ordered RbMg0.5Hg0.5I3 (space group P1) by r²SCAN+rVV10 -> volume 41.1 Å³/atom
Ti4W2C3As3 (space group C2/c) by r2SCAN meta-GGA -> volume 13.2 Å³/atom
Ba2CaMg (space group Imm2) by r2SCAN meta-GGA -> volume 48.1 Å³/atom
Sc2Pt (space group Pnma) by r2SCAN meta-GGA -> volume 20.4 Å³/atom [lab value: volume = 20.24 Å³/atom (diffraction)]
Mg5Ru (space group C2/m) by r2SCAN meta-GGA -> volume 19.3 Å³/atom
Sc4Mg3 (space group I4/mmm) by r2SCAN meta-GGA -> volume 23.9 Å³/atom
NbMoIr2 (space group P4/mmm) by r2SCAN meta-GGA -> volume 15.3 Å³/atom
Rb2SrMgBr6 (space group P21/c) by r²SCAN+rVV10 -> volume 33.5 Å³/atom